* Al₆GaSb₇ (P6₃, hexagonal): r²SCAN+rVV10 ρ 4.42 g/cm³, cohesion energy 3.44 eV per atom
* NaMg₅Cr₄Si₅O₂₄As (I4̄c2, tetragonal): r²SCAN+U volume 10.0 Å³/atom
* YMnFeO4 (P2/m): r2SCAN calculated minimum vertical gap between the valence and conduction bands 0.47 eV
* TaSnMg₄N₆ (C2, monoclinic), slab: large: r2SCAN r²SCAN adsorption energy of Cl -1.43 eV
* TiO₅S (P4/n, tetragonal): r²SCAN+U ρ 3.36 g/cm³, E_compound − E_competing phases 39 meV/atom [measured: TiO5S (phase not stated): density = 2.96 g/cm³]
* Sr4Ag7S8 (P3m1): r2SCAN net magnetic moment μ 0.00 μ_B/atom
* ScBaSi₃ (P6/mmm, hexagonal): r²SCAN+rVV10 shear modulus 40 GPa, Young's modulus 97 GPa
* W₂Nb₅Pd₂N₆ (R3m, rhombohedral): r²SCAN+rVV10 formation energy per atom -1.00 eV per atom
* RaLu2Se4 (Pnma): HSE06 calculated bandgap energy 2.24 eV
* Hf2Si2Te3S4 (P-1): HSE06 calculated bandgap energy 0.59 eV
* MgNiIr (Cmcm): r2SCAN volume 14.3 Å³/atom
* Hg₇Ti₁₀N₆ (P2/m, monoclinic): r2SCAN ρ 9.51 g/cm³, E_compound − E_competing phases 32 meV/atom, cohesion energy 4.53 eV per atom, electronic density of states at the Fermi level N(EF) 0.47 per eV per atom
* W₃La₂O₁₂ (P4̄2₁m, tetragonal): HSE06 volume 19.2 Å³/atom
* Cs2InAlF6 (Fm-3m): r2SCAN stabilization energy due to electron self-trapping 1.14 eV, self-trapped electron level depth 2.54 eV
* TiHf₂Te₂ (I4/mmm, tetragonal): r²SCAN+D4 bulk modulus B 47 GPa
* Cu₂Zr₂Mg (P4/mbm, tetragonal): PBEsol mean formation energy of a set of vacancies 1.69 eV
* ordered CdSn₀.₅Ge₀.₅As₂ (I4̄, tetragonal): r²SCAN+rVV10 calculated bandgap energy 0.07 eV
* Ca₃Ba₂Si₂N₆ (C2/m, monoclinic), (113̄)-oriented surface: r2SCAN surface energy 0.81 J/m²
* Ti₂FeNiO₆ (P1̄, triclinic): r²SCAN+U bulk modulus B 190 GPa
* SnSe2 (Pnma): r2SCAN net magnetic moment μ 0.00 μ_B/atom
* Y2Ni2O7 (Imma): r2SCAN volume 10.7 Å³/atom
* GeNb₄Se₈ (P6₃mc, hexagonal): r²SCAN+rVV10 formation energy per atom -0.89 eV per atom
* TiBr₃ (Fddd, orthorhombic): rev-vdW-DF2 ρ 4.47 g/cm³, electronic density of states at the Fermi level N(EF) 0.62 per eV per atom [measured: TiBr3 (rhombohedral, R-3): density = 4.24 g/cm³ (X-ray diffraction)]
* Na₄Ge₂Se (Imma, orthorhombic), spin polarization neglected: r2SCAN ρ 3.01 g/cm³, cohesion energy 2.71 eV per atom
* LaSCl (P21/c): r²SCAN+rVV10 volume 28.5 Å³/atom [measured: LaSCl (Pbcm): volume = 28.01 Å³/atom (diffraction)]
* Ni₃Sr₄O₁₀ (Pbca, orthorhombic): r2SCAN volume 12.2 Å³/atom
* HfW2O8 (P213): r2SCAN calculated bandgap energy 4.40 eV
* Nb5Bi4 (I4/m): r2SCAN shear modulus 33 GPa, Young's modulus 88 GPa
* Zn₁₂Cr (Im3̄, cubic), spin polarization neglected: r2SCAN formation energy per atom 0.14 eV per atom
* Na2VCl6 (R-3): HSE06 calculated minimum vertical gap between the valence and conduction bands 2.39 eV
* HgZn3Si21P3 (P-3m1): r²SCAN+rVV10 volume 20.2 Å³/atom
* ZrAgRbS₃ (Cmcm, orthorhombic): r2SCAN net magnetic moment μ 0.00 μ_B/atom